DFT results

crystal; space group; measured; method; cell volume per atom [A^3/atom]
BiCrO₃ (bismuth chromium oxide); R3m; BiCrO3 (C2/c): volume = 11.77 Å³/atom (80 K, diffraction); r²SCAN+U; 12.3
ordered ReTe₀.₅SeS₀.₅; P1̄; -; r²SCAN+rVV10; 21.6
Sn₃As₂Te₂S₄; R3̄m; -; r²SCAN+rVV10; 24.8
TlHoS₂ (thallium holmium sulfide); R3̄m; -; r²SCAN+rVV10; 25.4
intermetallic CaAg₆Zn₆; Immm; -; DFT-r2SCAN; 16.7
B-type Tm₂Si₂O₇; -; volume = 11.70 Å³/atom (diffraction); DFT-r2SCAN; 11.5
Ra(OH)At·4H₂O; P1̄; -; r²SCAN+rVV10; 12.8
Ba₆PN₂I₃; C2/m; -; r²SCAN+rVV10; 33.9
apatite-type Sr₅V₃O₁₂Br; -; -; DFT-r2SCAN; 16.1
Cs₂LiCr(CN)₆; P2₁/c; volume = 19.45 Å³/atom (diffraction); DFT-r2SCAN; 19.1
intermetallic La₃PdPt₂Pb₃; P6̄2m; -; DFT-r2SCAN; 25.0
MgCoCl₄ (magnesium cobalt chloride); P2/m; -; r²SCAN+U+rVV10; 21.4
Sr₂InSbSe₅; Cmc2₁; -; r²SCAN+rVV10; 27.7
Rb₂AuI (rubidium gold iodide); R3̄m; -; r²SCAN+rVV10; 44.4
Rb₂FeGaSe₄ (rubidium iron gallium selenide); Fddd; -; r²SCAN+rVV10; 30.4
MgCo₅MnO₁₂ (magnesium cobalt manganese oxide); P1; -; r²SCAN+U+rVV10; 9.9
Ba₆Te₅ (barium telluride); C2/m; -; r²SCAN+rVV10; 46.1
GdAt₂Br; C2/m; -; r²SCAN+rVV10; 43.5
Sr₂AuO₂F; R3̄m; -; DFT-r2SCAN; 19.1
LaZn₂AlGe (lanthanum zinc aluminum germanide); P4/nmm; -; DFT-r2SCAN; 19.6
Mg₂Ni₂₁B₆ (magnesium nickel boride); Fm3̄m; -; DFT-r2SCAN; 9.8
intermetallic Ag₃Au₂; Immm; -; DFT-r2SCAN; 17.4
La2Pd3PtP4; P-4m2; -; DFT-r2SCAN; 18.0
InNbS₂ (indium niobium sulfide); P6₃/mmc; -; DFT-r2SCAN; 20.9